Simulation summary

PET-MAD-S 1.6 (machine-learned potential) predicts that YIn2AlN4 [Cm] has a volume of 12 Å³/atom.
DFT (PBEsol) predicts that CdZn$_{2}$SSe$_{2}$ [P1] has a volume of 23 Å³/atom.
Experiment gives Bi2Te3 (R-3m) a volume of 33.87 Å³/atom (diffraction). PBE+D3(BJ) predicts that Bi$_{2}$Te$_{3}$ [R$\bar{3}$m] has a volume of 33 Å³/atom.
r2SCAN meta-GGA gives HgCdTe$_{2}$ [P$\bar{4}$m2] a volume of 35 Å³/atom.
DFT (PBE) gives TaAs [I4$_{1}$md] a volume of 18 Å³/atom.
DFT (PBE) predicts that Sc$_{2}$Lu$_{2}$As$_{3}$P [I4/mmm] has a volume of 22 Å³/atom.
As measured, Ta2O5 (Pmmm) has a volume of 12.73 Å³/atom (diffraction). r2SCAN meta-GGA predicts that Ta$_{2}$O$_{5}$ [Pmmn] has a volume of 14 Å³/atom.
EAM (force field) predicts that Ag$_{2}$Pd [C2/m] has a volume of 16 Å³/atom.
When NaNbO3 (R-3) is measured, the volume is 12.83 Å³/atom (diffraction). MACE-MPA-0 (machine-learned potential) gives ilmenite-type NaNbO3 [R-3] a volume of 14 Å³/atom.
When Pt3Te4 (R-3m) is measured, the volume is 23.21 Å³/atom (diffraction). PET-OMAD-S (machine-learned potential) predicts that mitrofanovite Pt$_{3}$Te$_{4}$ [R$\bar{3}$m] has a volume of 23 Å³/atom.
PET-OMat-S (machine-learned potential) predicts that Pb$_{2}$SnLa [P4/mmm] has a volume of 30 Å³/atom.
As measured, CdSe (P63mc) has a volume of 28.05 Å³/atom (diffraction). DFT (PBEsol) predicts that zinc-blende CdSe [F$\bar{4}$3m] has a volume of 28 Å³/atom.